Simulation summary

2H-CuGaO2 (space group P63/mmc), +2% biaxial strain in the (0001) plane
functional: r2SCAN+D3(BJ)
cell volume per atom: 11.1 Å3/atom
expt.: unstrained CuGaO2 (R-3m): volume = 11.32 Å³/atom (diffraction)

monoclinic Mg2NbO6Y (space group Cc, no. 9)
functional: r2SCAN meta-GGA
cell volume per atom: 12.9 Å3/atom

tetragonal Bi2Pd, uniaxial strain ∥ [110]: -3.6%
functional: r2SCAN+rVV10
cell volume per atom: 24.4 Å3/atom
expt.: unstrained Bi2Pd (I4/mmm): volume = 24.46 Å³/atom (diffraction)

trigonal AlC2V (space group P3m1, no. 156), uniaxial strain ∥ [0001]: +1%
functional: DFT (PBEsol)
cell volume per atom: 10.5 Å3/atom

hexagonal Co2Si (space group P63/mmc, no. 194)
functional: DFT (PBE)
cell volume per atom: 10.7 Å3/atom
expt.: Co2Si (Pnma): volume = 10.89 Å³/atom (diffraction)

beta-Si3N4 (space group P63/m), +1.5% uniaxial strain along [0001]
functional: DFT (PBE)
cell volume per atom: 10.7 Å3/atom
expt.: unstrained Si3N4 (P63/m): volume = 10.39 Å³/atom (150 K, diffraction)

cubic PdTe2 (space group Pa-3, no. 205)
functional: optB88-vdW
cell volume per atom: 26.0 Å3/atom
expt.: PdTe2 (P-3m1): volume = 23.90 Å³/atom (113 K, diffraction)

rhombohedral HfN4Si2 (space group R3m, no. 160)
functional: DFT-LDA
cell volume per atom: 9.9 Å3/atom

trigonal ordered CdS0.5Te0.5 (space group P3m1, no. 156), P3m1 chemical order, 25% hetero-pairs
functional: PBE+D3(BJ)
cell volume per atom: 29.2 Å3/atom

monoclinic Al2InN3 (space group Cm, no. 8), biaxially strained by +0.8% in the (100) plane
functional: DFT (PBE)
cell volume per atom: 12.4 Å3/atom

auricupride (AuCu3)
functional: DFT-LDA
cell volume per atom: 12.3 Å3/atom
expt.: volume = 13.08 Å³/atom (diffraction)

tetragonal BiHf2NaO6 (space group P4/mmm, no. 123)
functional: SevenNet-0+D3(BJ) (machine-learned potential)
cell volume per atom: 13.6 Å3/atom

tetragonal ordered Sn0.2Si0.3Ge0.5 (space group I-4m2, no. 119), biaxially strained by -1.2% in the (001) plane
functional: DFT (PBEsol)
cell volume per atom: 23.6 Å3/atom

tetragonal ordered Ga0.5Al0.5Sb (space group P-4m2, no. 115)
functional: revTPSS
cell volume per atom: 29.1 Å3/atom

monoclinic HfPtS2Se2 (space group C2/m, no. 12)
functional: PBE+D3(BJ)
cell volume per atom: 21.0 Å3/atom

MnS (space group Cmc21)
functional: WC
cell volume per atom: 19.4 Å3/atom
expt.: MnS (F-43m): volume = 21.95 Å³/atom (diffraction)